r²SCAN+rVV10 run on CdCu2S4Si (Pnma) finished: bulk modulus K = 71 GPa
r2SCAN run on Zn5I2O12 (P312) finished: mass per unit volume = 6.31 g/cm³, E_coh per atom = 3.24 eV per atom
r²SCAN+rVV10 run on AtBiCa2 (P63/mmc) finished: enthalpy of formation = -1.26 eV per atom
r²SCAN+rVV10 run on NaSc3O5 (C2/m) finished: mass per unit volume = 3.46 g/cm³, E_coh per atom = 6.58 eV per atom
r²SCANh run on GeIn2Te6 (C2/c) finished: calculated direct gap Eg^dir = 1.56 eV, mass per unit volume = 4.80 g/cm³, energy relative to competing phases = 89 meV atom⁻¹
r2SCAN run on KTlLa4O4Te3 (Cmmm) finished: energy relative to competing phases = 34 meV atom⁻¹
r2SCAN run on BeHgTe8Zn6 (P-42m) finished: mass per unit volume = 5.91 g/cm³, energy relative to competing phases = 10 meV atom⁻¹, E_coh per atom = 2.45 eV per atom
r2SCAN run on Ge2Hf2Ta (P4/mbm), (111)-oriented surface finished: work function = 4.26 eV
r2SCAN run on Al4BiTi6 (P4/nmm) finished: calculated Eg = 0.00 eV
r²SCAN+rVV10 run on As7Ca2Ir6Li6 (P-6), face: (0 0 1) finished: area-weighted mean surface energy from the Wulff construction = 1.16 J/m2, equilibrium crystal shape (ECS) flatness = 1.1, equilibrium crystal shape (ECS) elongation = 1, degree of sphericity of the equilibrium crystal habit = 0.95, 5 nm particle formation energy = -0.475 eV per atom, contribution of {0001} to the surface area of the equilibrium crystal shape (ECS) = 4 %
a fit to the RPA's screening (on r²SCAN's bands) run on wadeite-type O9Rb2Si3Sn finished: inverse screening radius = 1.39 Å⁻¹
r2SCAN run on Cu14H16Ni15Ti (P4) finished: bulk modulus K = 186 GPa
r2SCAN run on AgO26P6Sr10 (P-3) finished: shear modulus μ = 31 GPa, E-modulus = 83 GPa
r2SCAN run on Cu2O4Sr (I41/a) finished: enthalpy of formation = -1.47 eV per atom
an estimate of Ce³⁺'s light (r²SCAN+U ΔSCF and a learned potential's force constants) run on Ba2CaH6 (Cmce) finished: estimated Stokes shift for trivalent cerium = 0.53 eV, estimated bandwidth of each component of the Ce³⁺ emission doublet at room temperature = 389 meV
HSE06 run on langasite-type CTGS finished: cell volume per atom = 12.4 A^3/atom [observed: volume = 12.34 Å³/atom (293 K, diffraction)]